Simulation summary

TaScBa2O6 (space group Pmm2, orthorhombic) (ε = +3% along [100], all other strain components zero) was studied in B3LYP, where its theoretical energy gap equals 2.99 eV. In the lab, unstrained TaScBa2O6 (Fm-3m) shows a band gap of 4.66 eV (powder, diffuse reflectance).
Within LDA, a 2D sheet of Tl4O3 (strained +2% along both in-plane axes) is found to have an ionisation energy of 4.99 eV.
Within PBE, TiHfSi2O8 (space group Pm, monoclinic) is found to have an a-axis lattice constant of 4.450 Å, a cell parameter along the b axis of 2.917 Å, a c of 9.083 Å, a calculated density of 5.782 g/cm^3, an average nearest-neighbor distance of 1.856 Å and an angle β between the conventional lattice vectors a and c of 90.06 °.
Within PBEsol, WZn6TeN8 (space group Pm, monoclinic) is found to have a minimum first-shell distance around N of 1.870 Å and a distance from nitrogen to the furthest atom in its first coordination sphere of 2.058 Å.
BeZn3Se4 (space group R3m) (on the lattice of BeZn3S4) was studied in PBEsol, where its electron band mass equals 0.37 m_e.
Within PET-MAD-S 1.6+D3(BJ) (machine-learned potential), Bi2S3 (space group Pnma) (+1% uniaxial strain along [010]) is found to have a strain energy of 0.515 meV atom⁻¹ and a uniaxial stress (tension positive) of 0.662 GPa.
TiTaSi2 (space group Cmmm, orthorhombic) ((001) plane strained biaxially by -1%) was studied in PBEsol, where its lowest zone-center optical phonon frequency (negative if imaginary) equals 28.93 1/cm.
Within PBE, ordered Sn0.75Ge0.25O (space group Cm, monoclinic) is found to have a theoretical minimum direct band gap of 1.678 eV.